First-principles data

Sr$_{6}$CTeCl$_{6}$ (space group P4/mmm) was studied in PBEsol+D3(BJ) (remark: doubtful: it includes the strain energy of another functional's geometry), where its E$_{form}$ equals -1.81 eV per atom.
orthorhombic TiNiSi (space group Pnma) (+1% uniaxial strain along [100]) was studied in OFR2, where its DOS near E$_{F}$ (about ±0.4 eV) equals 0.520 states/eV per atom.
Within MEAM (force field), Mn$_{3}$Co$_{2}$ (space group C2/c) is found to have a min. optical phonon freq. at Γ (imag. as negative) of 111.4 1/cm.
Within GW (G0W0@HSE06), C$_{3}$HClS$_{3}$ (space group P2$_{1}$/c) is found to have a calculated lowest direct bandgap of 4.293 eV.
L12 NbRu$_{3}$ ([110] axis strained uniaxially by +1.2%) was studied in vdW-DF3-opt1, where its calculated bandgap energy equals 0.00 eV. Experimentally, unstrained NbRu3 (phase not stated) has a band gap of 0 eV (a metal, no gap).
MgZnO$_{2}$ (space group I$\bar{4}$2d) (-0.75% biaxial strain parallel to (001)) was studied in GGA-PBEsol, where its V/N equals 11.8 Å^3/atom.
scheelite-type CaSeO$_{4}$ was studied in PET-MAD-S 1.6 (machine-learned potential), where its V/N equals 12.4 Å^3/atom.
Mn$_{4}$GaAl$_{3}$ (space group Pmmm) (moments aligned ferromagnetically) was studied in GGA-PBEsol, where its E$_{form}$ equals -0.23 eV per atom.
Within HSE06@PBE, Mg$_{2}$Cd$_{3}$ZnS$_{6}$ (space group P2/m) ([001] axis strained uniaxially by -3%) (remark: doubtful: the cell's symmetry or starting geometry may have kept it from a lower structure) is found to have a calculated lowest direct bandgap of 1.801 eV.
Within GGA-PBEsol, HfZrNi$_{2}$Au (space group Cmmm) (+1% biaxial strain parallel to (001)) is found to have a ΔE vs. the undeformed cell of 2.226 meV per atom and a mean biaxial stress (tension positive) of 2.373 GPa.
Within MS-B86bl, Co2PdNi6 (space group C2/m) is found to have a DOS near E$_{F}$ (about ±0.2 eV) of 0.897 states/eV per atom, a spin polarization near the Fermi level of -68.43 % and a largest on-site spin moment of 1.866 Bohr magnetons.
UReB$_{3}$ (space group P6$_{3}$/mmc) was studied in r²SCAN+SOC, where its V/N equals 11.3 Å^3/atom. Measurements on UReB3 (P63/mmc) find a volume of 11.40 Å³/atom (diffraction).
fcc NpH$_{2}$ (+1.6% biaxial strain parallel to (001)) was studied in HSE (remark: not the ground state; doubtful: the cells may be in different spin or electronic states, so their differences needn't come from the stated change), where its ΔE vs. the undeformed cell equals -5.131 meV per atom and its mean biaxial stress (tension positive) equals 0.156 GPa.
moncheite (PtTe$_{2}$) ((0001) biaxial strain, ε$_{∥}$ = +2%, ε$_{⊥}$ = 0) was studied in HSE, where its calculated bandgap energy equals 0.00 eV. Measurements on PtTe2 (layered 1T, P-3m1) find a band gap of 0.5 eV (monolayer, scanning tunneling spectroscopy).
Within r²SCAN, Ag$_{3}$Cu$_{3}$Ga$_{2}$ (space group Pmmm) is found to have a V/N of 14.6 Å^3/atom.
Within r²SCAN, C14 TiCr$_{2}$ is found to have an E$_{form}$ of 0.10 eV per atom.